DFT results

Mo3CrN4 (space group P-6m2), (11-20) surface, 4.2 Å film by PBE (remark: doubtful) → E_vac − EF 4.09 eV
cubic Au (1 1 1) surface (space group No. 225), 16.5 Å film by PBEsol → E_vac − EF 5.20 eV; vs expt.: work function 5.31 eV (fcc, (111) face)
cubic CuY (1 1 0) surface (space group No. 221), 9.7 Å film by PBE → E_vac − EF 3.22 eV
TaNbP2 (space group Cm), (010) surface, 8.4 Å film by r2SCAN+rVV10 → E_vac − EF 4.82 eV
monoclinic GeIrPtSi (0 1 0) surface (space group No. 11), 3.6 Å film by LDA → E_vac − EF 4.81 eV
ε-Ag3Sn (space group Pmmn), (100) surface, 4.8 Å film by PBEsol → E_vac − EF 4.53 eV
Hf2Te3S3, neutral Te vacancy (next to 1 S) in a sheet, 32-atom cell by PBE (remark: doubtful) → E_vac − EF 5.02 eV
6R-TaS2 (space group R3m), sheet, 3 layers by PBEsol → E_vac − EF 5.12 eV; vs expt.: TaS2 (P63/mmc): work function 5.6 eV
AlCTi2 MAX phase (10-10) surface, 5.3 Å film by PBE → E_vac − EF 4.24 eV
tetragonal CoNi2Si6 (1 0 0) surface (space group No. 139), 3.8 Å film by PBEsol → E_vac − EF 4.62 eV
orthorhombic GeNi2Si (1 1 0) surface (space group No. 25), 9.1 Å film by r2SCAN → E_vac − EF 4.74 eV
hexagonal Al7Ni (11-20) surface (space group No. 187), 5.7 Å film by PBE → E_vac − EF 3.97 eV
tetragonal AsLiSiZr (1 0 0) surface (space group No. 129), 7.3 Å film by PBEsol → E_vac − EF 3.98 eV
tetragonal CoFe2Ni (1 1 0) surface (space group No. 123), 4.1 Å film by LDA → E_vac − EF 5.12 eV
FeSb2, (010) thin film, about 10 Å thick, with P for the outermost Sb by PBE → E_vac − EF 4.63 eV
hexagonal HfMoN2 (11-20) surface (space group No. 187), 7.4 Å film by PBE → E_vac − EF 4.06 eV